We ran PBE with spin-orbit coupling, by independent particles and with the shift to HSE06's gap on Pb(SCN)Cl [P-1] (gap: HSE06, wavelength: 589, thickness: 500) and found that its electronic permittivity by independent particles with spin-orbit coupling is 5.20.
When La3SnN [Pm-3m] is calculated with r2SCAN, the magnetic moment is 0.00 μB per atom.
We ran r2SCAN on BaPtSn3 [I4mm] and found that its width of the hyperbolic range of photon energy is 0.00 eV, its chroma C* is 1, its lightness L* is 79, its redness a* is -1, its yellowness b* is 1 and its least plasma energy over polarisations is 3.73 eV.
We ran PET-OMAD on half-Heusler HfCoSb [F-43m] and found that its rise of pressure for each kelvin at fixed volume and 300 K by a learned potential is 3.52 MPa/K.
When PtSi2P2 [Cc] is calculated with r2SCAN+rVV10, the calculated least direct gap is 0.86 eV.
We ran r2SCAN on BaSi2B2O8 [P-3] and found that its volume is 12.2 Å³ per atom. Experimentally, BaSi2B2O8 (Pnma) has a volume of 11.57 Å³/atom (diffraction).
We ran HSE06 on NaAgBi2S4 [P2/m] and found that its calculated band gap is 1.27 eV.
We ran r2SCAN on Tm3ScTe6 [C2/m] and found that its formation energy is -1.58 eV per atom.
We ran r2SCAN on KGeTaO5 [C2/c] and found that its volume is 13.7 Å³ per atom. Experiment gives KGeTaO5 (Pna21) a volume of 15.31 Å³/atom (diffraction).
When La2SeF4 [R-3m] is calculated with r2SCAN, the density is 6.10 g/cm³ and the cohesive energy is 6.01 eV/atom.
We ran r2SCAN, for the best-conducting or the mean polarisation on Li2MgIn3 [Pmma] (wavelength: 200, thickness: 10) and found that its energy of the lowest plasmon for the best-conducting or the mean polarisation is 11.52 eV.
When PbFCl-type barium hydride bromide is calculated with r2SCAN, the density is 4.73 g/cm³, the energy above competing phases is -47 meV/atom and the cohesive energy is 3.57 eV/atom. Measurements on it find a density of 4.73 g/cm³ (PbClF type, 298 K).
We ran r2SCAN on the body-centered cubic niobium (211) surface and found that its surface energy is 2.53 J/m². In the lab, Nb (Im-3m) shows a mean surface energy of 2.1 J/m² (high temperature, near melting point).
When Ti5N4S [R-3m] is calculated with PBEsol, the resistivity at 300 K of a square wire 8 nm wide is 59.2 μΩ cm.
We ran HSE06 on BiOF (bismuth oxyfluoride) [Pbcm] and found that its calculated band gap is 4.41 eV. Measurements on BiOF (P4/nmm) find a band gap of 3.93 eV (powder, diffuse reflectance).
When Sn5O2(PO4)2 [C2] is calculated with r2SCAN with independent particles and HSE06's gap, the electronic permittivity by independent particles is 4.21, the spread of the onset of absorption between polarisations is 0.22 eV, the limiting solar efficiency of a film 500 nm thick is 1.9 % and the absorption coefficient at 589 nm is 0.00 per μm.
We ran r2SCAN+rVV10 on CdZrO3 (cadmium zirconate) [R-3] and found that its magnetic moment is 0.00 μB per atom.
When half-Heusler LiMgP is calculated with r2SCAN, the electronic permittivity is 6.18, the lowest optical vibration is 308 cm⁻¹, the highest vibration at Γ, with the longitudinal shift is 416 cm⁻¹ and the frequency of Li in step with its own copies is 338 cm⁻¹.
We ran r2SCAN+rVV10 on Lu7Ru2Te2 [Imm2] and found that its density is 10.40 g/cm³, its energy above competing phases is -19 meV/atom, its cohesive energy is 5.36 eV/atom and its states at Fermi level is 0.48 per eV per atom.
We ran r2SCAN+rVV10 on Ge2SeI2 [Cm] and found that its magnetic moment is 0.00 μB per atom.
When matlockite-type barium fluoroiodide [P4/nmm] is calculated with GW (G0W0 from r2SCAN), the calculated band gap is 6.45 eV.
We ran r2SCAN on Ca2MgPt3 [R-3m] and found that its density is 9.99 g/cm³, its energy above competing phases is -8 meV/atom, its cohesive energy is 4.79 eV/atom and its states at Fermi level is 0.36 per eV per atom.
When NaAgAl2Cl8 [I-4] is calculated with r2SCAN+rVV10, the density is 2.74 g/cm³ and the cohesive energy is 3.56 eV/atom.
When CaC2-type barium peroxide (gap: HSE06, wavelength: 589, thickness: 500) is calculated with an independent-particle absorption spectrum (r2SCAN+rVV10, shifted to HSE06's gap), the calculated height of the onset of absorption above the band gap is 1.53 eV, the refractive index at 589 nm is 1.85 and the birefringence at 589 nm is 0.144. Measurements on it find a refractive index of 1.85 (at 589 nm, greatest principal value).
We ran r2SCAN on the zinc-blende ZnSe (100) surface [F-43m] and found that its surface energy is 0.60 J/m². In experiments on ZnSe (F-43m), the surface energy is 0.6 J/m² ((110) face, fracture energy, fracture experiments).
When Cs3Nb(O2)4 [I-42m] is calculated with r2SCAN with independent particles and HSE06's gap, the electronic permittivity by independent particles is 2.98, the Abbe number is 46.5, the spread of the onset of absorption between polarisations is 0.06 eV and the absorption coefficient at 589 nm is 0.00 per μm.
We ran an optimally tuned hybrid (PBE-based, with a spin-orbit correction) on Sr2AlHO3 [I4mm] and found that its calculated excess of the least direct gap over the band gap, by the optimally tuned hybrid is 0.71 eV.
We ran r2SCAN, of the electrons alone, at long wavelengths on TlAgTe [Pnma] and found that its birefringence is 0.333 and its refractive index is 3.915.
We ran r2SCAN, from the optical spectrum on MgPtSi [Pnma] and found that its plasma energy of the free electrons is 4.81 eV.
We ran DD-r2SCANH with spin-orbit coupling on Sn3(PO4)F3 [R3] and found that its calculated band gap is 6.12 eV. When Sn3(PO4)F3 (R3) is measured, the band gap is 4.31 eV (powder, 295 K, diffuse reflectance).
When Pd3P2S8 [P-3m1] is calculated with the Bethe-Salpeter equation (on r2SCAN's bands), the total oscillator strength of the first bright exciton is 0.27 per nm³, the height of the lowest singlet exciton above the lowest triplet is 249.4 meV, the best-polarised oscillator strength of the first bright exciton is 0.8 per nm³, the binding energy of the lowest singlet exciton by the Bethe-Salpeter equation is 0.385 eV and the height of the first bright exciton above the lowest singlet is 172 meV.
We ran isotropic Eliashberg theory in PBEsol on CaPdN [P42/mmc] and found that its superconducting temperature by isotropic Eliashberg theory is 0.0 K.